Computed values

When Au5SbS4 (Cc) is calculated with r2SCAN+rVV10, the calculated energy gap is 1.22 eV.
We ran r2SCAN+rVV10 on Al2Te2S (Cc) and found that its ρ is 3.92 g/cm3, its energy relative to competing phases is 40 meV/atom and its atomization energy per atom is 3.85 eV atom⁻¹.
We ran r²SCAN on chromium boride (CrB2) (I41/amd, tetragonal) and found that its formation energy from the elements is -0.34 eV atom⁻¹. As measured, CrB2 (C32, hexagonal, P6/mmm) has a formation enthalpy of -31 kcal/mol.
When sodium hafnium sulfide (Na2HfS3) (Fddd, orthorhombic) is calculated with r2SCANh, the calculated smallest direct gap is 3.04 eV, the ρ is 4.32 g/cm3 and the energy relative to competing phases is 6 meV/atom.
We ran r²SCAN on β-Ge3N4 and found that its calculated dE_g/d ln V is -11.38 eV, its pressure derivative of the band gap is 57.3 meV per GPa and its calculated volume deformation potential of the minimum direct band gap is -11.38 eV.
When nickel indium germanide (NiInGe) (P4/mbm, tetragonal) is calculated with r²SCAN, the average volume per atom is 16.3 Å3/atom.
When a (100)-oriented surface of gallium selenide (GaSe) (P42/ncm, tetragonal) is calculated with r2SCAN+rVV10, the IP is 5.37 eV. Measurements on GaSe (P-6m2) find an ionisation energy of 5.4 eV (ultraviolet photoemission in ultrahigh vacuum).
We ran r2SCAN+rVV10 on NbO(SeO3)F (P1, triclinic) and found that its net magnetic moment μ is 0.00 μB per atom.